| Compound | Symmetry | Theory | Calculated energy band gap [eV] | expt. |
|---|---|---|---|---|
| sodium rhodanide (NaSCN) | Pnma, orthorhombic | hybrid DFT (HSE06) | 5.34 | - |
| BaGa₂Ge₂ | I4/mmm, tetragonal | DFT (PBE) | 0.00 | - |
| MoNaNbO₆ | R3, rhombohedral | hybrid DFT (HSE06) | 3.63 | - |
| ordered Ba₀.₂Sr₀.₈O | I4/mmm, tetragonal | hybrid DFT (HSE06) | 3.61 | - |
| CaGaMg₂N₃ | R3m, rhombohedral | hybrid DFT (HSE06) | 1.59 | - |
| lead metavanadate (PbV₂O₆) | C2/m, monoclinic | G0W0 with spin-orbit coupling | 2.96 | PbV2O6 (Pnma): band gap = 2.6 eV |
| BiLa₃N | Pm3̄m, cubic | DFT (r2SCAN) | 0.00 | - |
| potassium hexafluorovanadate(V) (KVF₆) | R3̄, rhombohedral | hybrid DFT (HSE06) | 5.01 | - |
| AlHfPt₂ | P6₃/mmc, hexagonal | DFT (r2SCAN) | 0.00 | - |
| titanium disilicide (TiSi₂) | I4/mmm, tetragonal | rev-vdW-DF2 | 0.00 | TiSi2 (Fddd): band gap = 0 eV (a metal, no gap) |
| Hg₂P₂O₇·2H₂O | P1̄, triclinic | G0W0 with spin-orbit coupling | 4.61 | - |
| (HF)2(ClF3) | Cm | hybrid DFT (HSE06) | 4.95 | - |
| C₂F₃KO₃ | Pm, monoclinic | hybrid DFT (HSE06) | 7.81 | - |
| 1T-silicon ditelluride | - | r2SCAN+D4 | 0.00 | - |
| InO₆SbSr₂ | P2₁/c, monoclinic | DFT (r2SCAN) | 2.64 | optical gap = 4.0 eV (roughly, leaving aside a weak absorption at lower energies, at room temperature, by diffuse reflectance, on a powder) |
| AlPtSc | Pnma, orthorhombic | DFT (PBE) | 0.00 | - |